Fe2GaMn (space group I4/mmm) by rVV10 → density of states within about 0.4 eV of the Fermi level 0.805 states/eV per atom, largest spin moment on one atom 2.173 μB
Ir2RhTa (space group P4/mmm) by SevenNet-0 (machine-learned potential) → formation energy -0.7 eV per atom
monoclinic HfO2 (space group P21/c), biaxially strained by -1.5% in the (100) plane by optB86b-vdW → calculated band gap 3.9 eV; vs lab value: unstrained HfO2 (monoclinic, P21/c): band gap 5.7 eV
HfO8Ti2Zr (space group C222) by PW91 (remark: doubtful) → hole mass (harmonic mean over directions) 2.674 m_e
Fe5MnSe6 (space group P-3m1) by LDA → formation energy -0.2 eV per atom
BaCo3O6Sr2 (space group C2) by LDA → spin polarisation near the Fermi level -59.61 %, largest spin moment on one atom 2.293 μB
Ni20Zn2GaB6 (space group Fm-3m) by PBE → magnetic moment 0.0 μB per atom
SSeW (space group P-3m1), -1.5% uniaxial strain parallel to [11-20] by B3LYP → calculated smallest direct gap 2.866 eV; vs lab value: SSeW (alloy, P63/mmc): optical gap 1.77 eV (1 layer, micro-photoluminescence peak)
WSiC2 (space group P3m1), -1.5% uniaxial strain along [11-20], other dimensions held by PBEsol → density of states within about 0.4 eV of the Fermi level 0.332 states/eV per atom, energy relative to the unstrained cell 3.530 meV/atom, uniaxial stress, positive in tension -6.574 GPa
Mn2SeTe (space group P-6m2), -0.8% biaxial strain in the (0001) plane by PET-OMat-S (machine-learned potential) → volume 21 Å³ per atom
Ni2O3S3Y2 (space group P-4m2) by CHGNet 0.3.0 (machine-learned potential) (remark: without LO-TO splitting) → highest zone-center phonon 518 cm⁻¹
B2 RuTi (space group Pm-3m), under an applied pressure of 4.5 GPa by r2SCAN → density of states within about 0.2 eV of the Fermi level 0.227 states/eV per atom, mean Fermi velocity 7.596 10⁵ m/s
N2Nb3 (space group R-3m), biaxially strained by +3% in the (0001) plane by PBE → strain normal to the (0001) plane -2.695 %
anti-K2NiF4-type Ca4OP2, biaxially strained by +1.5% in the (110) plane by HSE06@PBE → calculated smallest direct gap 2.446 eV
CuGaN2Rb (space group P-4m2) by LDA → formation energy 0.1 eV per atom
HfRh3 (space group Pm-3m), -1.2% biaxial strain in the (001) plane by r2SCAN → volume 15 Å³ per atom; vs lab value: unstrained HfRh3 (Pm-3m): volume 14.96 Å³/atom (diffraction)
Li2S4ScTa (space group P2/m) by PBEsol → density of states within about 0.2 eV of the Fermi level 0.343 states/eV per atom
O2V (space group Pnma) by r2SCAN → magnetic moment 0.3 μB per atom
MnIrSi (space group Pnma), on the lattice of MnCoSi by PBE → density of states within about 0.4 eV of the Fermi level 0.623 states/eV per atom, spin polarisation near the Fermi level -12.76 %, largest spin moment on one atom 2.722 μB
CsGeI2Br (space group Pmmm), +2% uniaxial strain along [100] by GW (G0W0@PBE) → calculated smallest direct gap 2.595 eV
La3Ni4Sn4 (space group Immm) by PBE → lattice constant a 4.346 Å, lattice constant b 4.543 Å, lattice constant c 25.48 Å
Cl8HfSn (space group P2), -3% uniaxial strain parallel to [100] by PBE (remark: doubtful) → electron effective mass 3.45 electron masses
TaWCr2P4 (space group Amm2), +4.5% shear strain between [100] and [010] by PET-OMat-S (machine-learned potential) → energy relative to the unstrained cell 14.80 meV/atom, shear stress 7.517 GPa
Mg3ZnSe4 (space group P-6m2) by PW91 → volume 25 Å³ per atom